Computed values

Crystal  Symmetry  Case  expt.  Theory  Remark  Result
YZn₂Si₂  C2/m  -  -  GGA-PBEsol  -  theoretical density 5.415 g/cm³; ⟨dNN⟩ 2.541 Å; lattice constant a 5.600 Å; lattice parameter b 5.604 Å; length of lattice vector c 6.048 Å; conventional unit-cell parameter β 117.0 deg
LiInS₂  R-3m  -  LiInS2 (orthorhombic, Pna21): density 3.54 g/cm³  r²SCAN  -  theoretical density 4.126 g/cm³; ⟨dNN⟩ 2.643 Å; lattice constant a 3.746 Å; length of lattice vector c 18.46 Å; average distance from the S site to its 6 nearest neighbors 2.655 Å
TiSi₄C₅  I-4  -  -  r²SCAN  -  theoretical density 3.362 g/cm³; ⟨dNN⟩ 1.902 Å; lattice constant a 6.996 Å; length of lattice vector c 4.445 Å; average distance from the Ti site to its 4 nearest neighbors 2.030 Å
K₂Cs₂SSe  P4mm  -  -  HSE  -  theoretical density 3.099 g/cm³; ⟨dNN⟩ 3.192 Å; lattice constant a 5.299 Å; length of lattice vector c 8.682 Å; average distance from the Cs site to its 12 nearest neighbors 3.833 Å
Zn₅S₃SeTe  R3m  -  -  r²SCAN  -  theoretical density 4.778 g/cm³; ⟨dNN⟩ 2.379 Å; lattice constant a 3.955 Å; length of lattice vector c 48.47 Å; average distance from the Zn site to its 4 nearest neighbors 2.426 Å
GaScO₃  R3c  -  -  r²SCAN  -  theoretical density 5.097 g/cm³; ⟨dNN⟩ 1.957 Å; lattice constant a 5.168 Å; length of lattice vector c 13.75 Å; average distance from the Ga site to its 6 nearest neighbors 2.017 Å
ordered Mg₀.₅Hg₀.₅O  Pmmn  -  -  r²SCAN  -  theoretical density 8.608 g/cm³; lattice constant a 3.206 Å
FeGa  Pm-3m  -  -  r²SCAN  -  theoretical density 8.210 g/cm³; ⟨dNN⟩ 2.546 Å; lattice constant a 2.939 Å; average distance from the Ga site to its 8 nearest neighbors 2.546 Å
Al4N2PAs  Pm  -  -  r²SCAN  -  theoretical density 3.249 g/cm³; ⟨dNN⟩ 2.033 Å; lattice constant a 5.823 Å; lattice parameter b 3.496 Å; length of lattice vector c 6.071 Å; conventional unit-cell parameter β 90.01 deg
W₂C  I4/mcm  -  W2C (phase not stated): density 17.15 g/cm³ (given as specific gravity)  GGA-PBEsol  -  theoretical density 17.88 g/cm³; ⟨dNN⟩ 2.318 Å; lattice constant a 5.258 Å; length of lattice vector c 5.101 Å; average distance from the C site to its 10 nearest neighbors 2.365 Å
L12 Mn₃Ge  -  +1% biaxial strain parallel to (001)  -  r²SCAN  -  theoretical density 7.202 g/cm³; ⟨dNN⟩ 2.677 Å; min. Ge–1NN distance 2.677 Å; largest Ge–ligand distance in the first coordination shell 2.702 Å; ε⊥ (normal to the (001) plane) -0.850 %
Na3AsS4  I-43m  -  -  HSE  -  theoretical density 2.551 g/cm³; ⟨dNN⟩ 2.440 Å; lattice constant a 7.075 Å; average distance from the As site to its 4 nearest neighbors 2.170 Å
Au₄CuIn  C2/m  -  -  r²SCAN  -  theoretical density 15.55 g/cm³; ⟨dNN⟩ 2.824 Å; lattice constant a 4.887 Å; lattice parameter b 9.081 Å; length of lattice vector c 4.828 Å; conventional unit-cell parameter β 105.6 deg
Mg₂Hg₄SeS₅  Cm  -  -  HSE  -  theoretical density 5.945 g/cm³; ⟨dNN⟩ 2.498 Å; lattice constant a 7.202 Å; lattice parameter b 12.44 Å; length of lattice vector c 6.798 Å; conventional unit-cell parameter β 90.06 deg
MgAg₂GeSe₄  I-42m  -  -  HSE  -  theoretical density 4.998 g/cm³; ⟨dNN⟩ 2.477 Å; lattice constant a 5.838 Å; length of lattice vector c 12.26 Å; average distance from the Se site to its 4 nearest neighbors 2.575 Å
YCdSi  P-62m  -  -  GGA-PBEsol  -  theoretical density 6.133 g/cm³; ⟨dNN⟩ 2.790 Å; lattice constant a 7.195 Å; length of lattice vector c 4.156 Å; average distance from the Cd site to its 12 nearest neighbors 3.074 Å
CaAu₄Sb₂  R-3m  -  -  r²SCAN  -  theoretical density 11.20 g/cm³; ⟨dNN⟩ 2.796 Å; lattice constant a 4.694 Å; length of lattice vector c 24.98 Å; mean distance between the Au site and its first-shell neighbors 3.192 Å
Ba2Mn2Ni2SbAs3  C2  -  -  GGA-PBEsol  -  theoretical density 6.731 g/cm³; ⟨dNN⟩ 2.595 Å; lattice constant a 5.744 Å; lattice parameter b 12.61 Å; length of lattice vector c 5.780 Å; conventional unit-cell parameter β 90.01 deg
YScPdPt  Amm2  -  -  r²SCAN  -  theoretical density 8.837 g/cm³; ⟨dNN⟩ 2.784 Å; lattice constant a 4.494 Å; lattice parameter b 3.610 Å; length of lattice vector c 10.09 Å; average distance from the Pt site to its 9 nearest neighbors 2.886 Å
BaYLiAg  I4/mmm  -  -  r²SCAN  -  theoretical density 4.763 g/cm³; ⟨dNN⟩ 3.217 Å; lattice constant a 5.469 Å; length of lattice vector c 15.90 Å; average distance from Ag to its 5 nearest neighbors 3.098 Å; average distance from Li to its 5 nearest neighbors 3.202 Å
MgO  Pm-3n  -  MgO (periclase, Fm-3m): density 3.58 g/cm³ (298 K)  r²SCAN  -  theoretical density 2.327 g/cm³; ⟨dNN⟩ 1.968 Å; lattice constant a 5.567 Å; average distance from the Mg site to its 4 nearest neighbors 1.968 Å
SnSc₂Te₄  R-3m  -  -  r2SCAN+rVV10  -  theoretical density 5.550 g/cm³; ⟨dNN⟩ 2.952 Å; lattice constant a 4.223 Å; length of lattice vector c 41.79 Å; average distance from the Sc site to its 6 nearest neighbors 2.960 Å
Sc₃In₂YN₆  P-3m1  -  -  r²SCAN  -  theoretical density 6.034 g/cm³; ⟨dNN⟩ 2.289 Å; lattice constant a 3.282 Å; length of lattice vector c 15.86 Å; average distance from the Y site to its 6 nearest neighbors 2.383 Å
PdPt₂Sn₄  Cm  -  -  r²SCAN  -  theoretical density 11.12 g/cm³; ⟨dNN⟩ 2.698 Å; lattice constant a 12.69 Å; lattice parameter b 4.229 Å; length of lattice vector c 5.579 Å; conventional unit-cell parameter β 104.3 deg
Ta₂WMoAs₄  Amm2  -  -  r²SCAN  -  theoretical density 11.67 g/cm³; ⟨dNN⟩ 2.576 Å; lattice constant a 3.378 Å; lattice parameter b 6.773 Å; length of lattice vector c 11.71 Å; average distance from the As site to its 6 nearest neighbors 2.584 Å
Ba₂Pt₂Zn  Immm  -  -  r²SCAN  -  theoretical density 9.318 g/cm³; ⟨dNN⟩ 2.912 Å; lattice constant a 4.519 Å; lattice parameter b 5.870 Å; length of lattice vector c 9.813 Å; average distance from the Pt site to its 2 nearest neighbors 2.650 Å
Sc₂SeP  R3m  -  -  r²SCAN  -  theoretical density 4.190 g/cm³; ⟨dNN⟩ 2.647 Å; lattice constant a 3.741 Å; length of lattice vector c 19.61 Å; average distance from the P site to its 6 nearest neighbors 2.602 Å
RbNbTe₃  Cmc2₁  -  -  GGA-PBEsol  -  theoretical density 5.687 g/cm³; ⟨dNN⟩ 2.867 Å; lattice constant a 7.877 Å; lattice parameter b 13.17 Å; length of lattice vector c 6.319 Å; mean distance between the Te site and its first-shell neighbors 2.763 Å
NaLiBe₂Sb₂  P-3m1  -  -  GGA-PBEsol  -  theoretical density 4.153 g/cm³; ⟨dNN⟩ 2.629 Å; lattice constant a 4.133 Å; average distance from the Sb site to its 3 nearest neighbors 2.478 Å
wurtzite-stannite Cu₂ZnSiSe₄  -  -  density 5.242 g/cm³ (wurtz-stannite, 300 K, X-ray), a = 7.83, b = 6.737, c = 6.449 Å (295 K, X-ray powder diffraction, on the paper's own axes)  HSE  -  theoretical density 5.171 g/cm³; ⟨dNN⟩ 2.344 Å; lattice constant a 7.776 Å; lattice parameter b 6.834 Å; length of lattice vector c 6.484 Å; average distance from Se to its 4 nearest neighbors 2.413 Å
Pt₂B₃  P6₃/mmc  -  -  r²SCAN  doubtful: two programs disagree under PBEsol  theoretical density 13.04 g/cm³; length of lattice vector c 13.55 Å
Hg6SSe2Te3  Pm  -  -  r²SCAN  -  theoretical density 7.743 g/cm³; ⟨dNN⟩ 2.681 Å; lattice constant a 7.740 Å; lattice parameter b 4.489 Å; length of lattice vector c 10.96 Å; conventional unit-cell parameter β 90.39 deg